First-principles data

Compound & Symmetry & Method & Result & experimental value \\
\hline
Ga₅Cu₃Ca₂ & P-4m2 & r²SCAN & width of the hyperbolic region 0.00 eV; avg. Im ε_inter for λ from 800 to 2500 nm 35 & - \\
t-tellurium & - & r²SCAN+rVV10 & n(Te 5s) per atom summed over filled states 1.9; normalized first moment of the occupied Te 5s projected density of states about the VBM -11.45 eV; n(Te 5p) per atom summed over filled states 4.0; normalized first moment of the occupied Te 5p projected density of states about the VBM -3.14 eV & - \\
Mn2CoGa & Imm2 & r²SCAN & electric field gradient (EFG) Vzz at cobalt nuclei -0.80 ×10²¹ V/m²; asymmetry parameter of the electric field gradient at Co 0.48; absolute value of the nuclear quadrupole coupling constant of cobalt 8.11 MHz; highest Co NQR frequency 1.70 MHz; electric field gradient (EFG) Vzz at gallium nuclei 1.66 ×10²¹ V/m²; asymmetry parameter of the electric field gradient at Ga 0.05 & - \\
ScCo₂KCl₈ & C2/m & HSE06 & calculated band-gap energy 4.13 eV & - \\
CsAgCeBr6 & P-31c & HSE06 & calculated band-gap energy 1.90 eV & - \\
AgP4N7 & Pmn21 & HSE06 & calculated band-gap energy 4.69 eV & - \\
CrAl₁₉O₃₀ & P1 & HSE06 & highest Cr on-site moment magnitude within atom-centered spheres 2.42 μB & - \\
RuMn₅Ta₆ & Immm & r²SCAN & ε2^inter(3 eV) 30; ε2^inter(5 eV) 16 & - \\
hP16-WB3 & P63/mmc & r²SCAN & formation energy per atom -0.30 eV/atom & - \\
Pt₅Pd₂Fe₂ & C2/m & HSE06 & calculated band-gap energy 0.00 eV & - \\
chromium(III) tetraphosphate & P2₁/c & HSE06 & calculated lowest direct bandgap 4.71 eV & - \\
TiTlK₂Cl₆ & P-1 & r²SCAN+U+rVV10 & formation energy per atom -1.89 eV/atom & - \\
3R-niobium diselenide & - & r²SCAN+rVV10 & electric field gradient (EFG) Vzz at niobium nuclei -7.84 ×10²¹ V/m²; asymmetry parameter of the electric field gradient at Nb 0.00; absolute value of the nuclear quadrupole coupling constant of niobium 60.7 MHz; highest Nb NQR frequency 10.1 MHz & NbSe2 (P63/mmc): quadrupole coupling = 62 MHz (for Nb, roughly, for ⁹³Nb, above the charge-density-wave transition, by nuclear magnetic resonance) \\
Au₅AgNb₄ & P4/mmm & r²SCAN & width of the hyperbolic region 0.00 eV; avg. Im ε_inter for λ from 800 to 2500 nm 44 & - \\
C₂₂H₁₈Ag₄N₄O₈ & P-1 & r²SCAN+rVV10 & formation energy per atom -0.26 eV/atom & - \\
VCrFeSi & F-43m & r²SCAN + SOC & V orbital moment for magnetization along the a axis -0.007 μB; Cr orbital moment for magnetization along the a axis 0.012 μB; Fe orbital moment for magnetization along the a axis 0.020 μB & - \\
Pb2BiTaO6 & R-3 & r²SCAN & formation energy per atom -1.89 eV/atom & - \\
FeUH₆ & C2/m & r²SCAN shifted to the HSE06 gap & refractive index at 589 nm in a direction 53° from the a axis 2.96; index of refraction for b-polarized light (589 nm) 3.01; refractive index n for 589 nm light polarised at 36° to the c axis 3.13 & - \\
PdHf₃N & Cmcm & r²SCAN & shortest Hf–N bond length 2.25 Å; shortest Hf–Pd bond length 2.75 Å & - \\
Ga₃YSr & Cmcm & r²SCAN & compression modulus 58 GPa & - \\
Al₆Cu₆Li & Immm & r²SCAN & reflectivity (450 nm) 64 %; reflectivity (550 nm) 60 %; reflectivity (633 nm) 67 %; reflectivity (650 nm) 68 % & - \\
Al₃AgTi₂ & R-3m & r²SCAN & mean Bader effective charge QB of Ti 1.04 e; mean Bader effective charge QB of Ag -2.63 e; mean Bader effective charge QB of Al 0.18 e & - \\
SnAl₃Pd₄La₂ & P-4m2 & r²SCAN & ⟨V_Bader⟩(La) 22.3 Å3; ⟨V_Bader⟩(Pd) 26.7 Å3; ⟨V_Bader⟩(Al) 10.4 Å3; ⟨V_Bader⟩(Sn) 22.0 Å3 & - \\
Zn3SnF8 & Cm & r²SCAN & m*h,∥c 1.8 m0; b-axis hole mass mh,b 2.0 m0; effective hole mass mh along the reciprocal axis a* 41 m0 & - \\